First-principles data

* GeSi5 (P-3m1): DFT (r2SCAN) calculated direct gap E_g,dir 1.397 eV
* Sr4GeSeCl2 (P2/m): hybrid DFT (HSE06) strong optical absorption onset E_onset at 10 μm⁻¹ 1.568 eV, reflectivity R(λ = 589 nm) 22.74 %, n(589 nm) 2.525, k (589 nm) 0.804, n(193 nm) 1.567, k (193 nm) 0.982
* Ag2MnGaSe4 (Ama2): SevenNet-0 (machine-learned potential) formation enthalpy -0.35 eV/atom
* Ti2N2Se (P-3m1): DFT-PBEsol bulk modulus B_0 164 GPa
* GaAlP2Te4Se4 (P1), +1% strain along the [100] axis, no transverse cell relaxation: DFT (r2SCAN) directionally averaged hole effective mass (harmonic mean) 0.728 mₑ, energy relative to the unstrained structure 0.525 meV atom⁻¹, uniaxial stress (tension positive) 0.533 GPa
* ReRh3As4 (Pm), +2% equibiaxial strain in (001), other strain components zero: DFT (r2SCAN) density of states N(E) averaged over approximately E_F ± 0.2 eV 0.536 states/eV per atom, energy relative to the unstrained structure 15.52 meV atom⁻¹, avg. in-plane stress (+ = tension) 7.428 GPa
* CaNi2Pd2Al6 (Amm2), on the lattice of CaNi2Pd2Ga6: DFT-PBEsol density of states N(E) averaged over approximately E_F ± 0.4 eV 0.393 states/eV per atom
* CdAs2 (I4122), +0.8% (100) biaxial strain: DFT-PBEsol V/N 24.6 Å³ per atom
* Co5Ni3Pt2 (Amm2): EAM (force field) bulk modulus B_0 200 GPa
* akimotoite (MgSiO3) (R-3), -3% biaxial strain in the (11-20) plane: PET-OMAD-S+D3(BJ) (machine-learned potential) V/N 8.3 Å³ per atom [expt.: unstrained MgSiO3 (R-3): volume = 8.75 Å³/atom (diffraction)]
* C3H20N4S10 (Fmm2): DD-r2SCANH calculated band gap 3.61 eV
* ScMnPd6 (P4/mmm): DFT (r2SCAN) V/N 15.3 Å³ per atom
* Rb2NaCoH6 (P-3m1), +1.2% shear strain between [0001] and [1-100]: DD-r2SCANH strong optical absorption onset E_onset at 10 μm⁻¹ 8.310 eV, reflectivity R(λ = 589 nm) 4.453 %, n(589 nm) 1.535, k (589 nm) 0.000, n(193 nm) 1.742, k (193 nm) 0.000
* PtNi3Rh4Ge4 (P-43m), pressurized to 9 GPa: vdW-DF-cx density of states N(E) averaged over approximately E_F ± 0.4 eV 0.434 states/eV per atom
* MnCuKCl6 (P312): DFT (LDA) (remark: doubtful: it includes the strain energy of another functional's geometry) formation enthalpy -1.12 eV/atom
* CuLi8 (I4/mmm): DFT (LDA) density of states N(E) averaged over approximately E_F ± 0.2 eV 0.473 states/eV per atom
* Pt2CoNiAl6 (Pm), +4.5% biaxial strain in the (001) plane: DFT (r2SCAN) lattice parameter a 5.282 Å, unit cell dimension b 4.280 Å, c-axis length 6.883 Å, ρ_calc 7.145 g cm⁻³, mean nearest-neighbour distance 2.469 Å, minimum first-shell distance around Pt 2.543 Å
* Pt5ScP (P4/mmm): DFT (r2SCAN) formation enthalpy -0.92 eV/atom
* TaNiGa2 (P4/mmm): TM formation enthalpy -0.34 eV/atom
* MoCr6Nb (P4/mmm), [100], [001] shear strain component = +1.12%: DFT-PBEsol calculated band gap 0.00 eV
* Co7Fe (P-6m2): DFT (LDA) density of states N(E) averaged over approximately E_F ± 0.2 eV 0.931 states/eV per atom, near-E_F spin polarization -64.12 %, maximum atom-resolved spin moment 2.504 μB
* Fe3Pt4Co (I4/mmm): DFT (r2SCAN) (remark: not the ground state) bulk modulus B_0 215 GPa
* SnPSe (Pnna), -2% biaxial strain in the (001) plane: hybrid DFT (HSE06) calculated direct gap E_g,dir 2.305 eV
* Al2Ga3P2Sb3 (I-4m2), [110], [001] shear strain component = +4.5%: hybrid DFT (HSE06) calculated band gap 0.86 eV
* Heusler TiCo2Al (Fm-3m): TM V/N 12.1 Å³ per atom
* Sn2Ag2Sr (Pmmn): r2SCAN+SOC V/N 25.5 Å³ per atom [expt.: Sn2Ag2Sr (I4/mmm): volume = 25.58 Å³/atom (diffraction)]
* Y2Mn3RuSi4 (P-4m2): DFT (r2SCAN) magnetic moment per atom 0.72 μB per atom
* Ni2AuSn (Amm2): DFT (r2SCAN) V/N 14.8 Å³ per atom
* TaPd7 (I4/mmm): EAM (force field) (remark: without LO-TO splitting) highest-frequency Γ mode without LO–TO splitting 208 1/cm
* NiMo4Ru (P3m1), pressurized to 7.5 GPa: SOGGA V/N 13.9 Å³ per atom
* InSc6YN8 (C2/m), +1% (001) biaxial strain: DFT (r2SCAN) effective mass of electrons 0.32 mₑ
* BiMnCa2O6 (C2/m), -2.4% strain applied along the [010] axis: DFT (r2SCAN) V/N 12.3 Å³ per atom